Computed values

formula  space group  case  expt.  method  computed band gap [eV]
thallium(I) orthoborate  P63/m, no. 176  -  -  r2SCAN  1.65
monoclinic indium monoselenide  C2/m, no. 12  start: r²SCAN  InSe (γ, R3m): band gap 1.25 eV (single crystal, 298 K, PL peak energy, exfoliated multilayer flake about 20 nm thick, photoluminescence)  GW (G0W0@r2SCAN)  1.35
ordered Cs0.5Rb1.5S  Pmc21, no. 26  -  -  an optimally tuned hybrid with spin-orbit coupling  4.31
AlSbO4  I41md  -  -  r2SCAN+rVV10  2.39
CsMo3O8  P-3m1, no. 164  -  -  r2SCAN  0.95
Ac2O2Te  I4/mmm, no. 139  -  -  r2SCAN  2.64
barium zincate  I-42d, no. 122  -  -  HSE06  3.93
CeMg4NiAg4  P4/m, no. 83  -  -  r2SCAN  0.00
PdPt2S6  P-31m, no. 162  -  -  HSE06  0.64
Nb2I6Cl  P-1  -  -  HSE06  0.59
Li3SbSe4  I-42m, no. 121  -  -  HSE06  2.47
L12 HfIr3  -  -  -  r2SCAN  0.00
Na3WN3  Pc, no. 7  -  -  HSE06  2.79
FeSc4Al3O12  P-6m2, no. 187  -  -  HSE06  3.40
CaCoF6  R-3  -  -  r2SCAN+U  2.08
RbPoF5  Ima2, no. 46  -  -  HSE06  6.55
chalcopyrite In0.5Al0.5As  -  -  -  an optimally tuned hybrid with spin-orbit coupling  1.67
Ca2Pt2Ge  C2/c, no. 15  -  -  PBE  0.00
CsK2As  Fm-3m  -  -  HSE06  1.73
ScVMo2C4  P-3m1, no. 164  -  -  r2SCAN  0.00
Tl3SrBr5  P212121, no. 19  -  -  r2SCAN+rVV10  3.59
Li3BiF6  Cc, no. 9  -  -  HSE06  7.05
MoSi2-type FeAl2  -  -  -  HSE06  0.00
EuPtAl2  Cmcm, no. 63  -  -  r2SCAN  0.00
URe2  Cmcm  -  -  PBE  0.00
Cu2HgSiS4  I-42m, no. 121  -  -  HSE06 with spin-orbit coupling  1.73
PbPtF6  R-3  -  -  DD-r2SCANH with spin-orbit coupling  5.34
Li7N2F  Cmcm, no. 63  -  -  HSE06  2.34
K2V2O5  P4/mmm, no. 123  -  -  r2SCAN+U  0.00
PdIBr  P21/c, no. 14  -  -  r2SCAN+rVV10  0.50
Sc3CrO6  R-3, no. 148  -  -  r2SCAN+U  3.26
calcium titanate  P4/mbm, no. 127  -  CaTiO3 (Pnma): band gap 3.4 eV (single crystal)  HSE06  3.46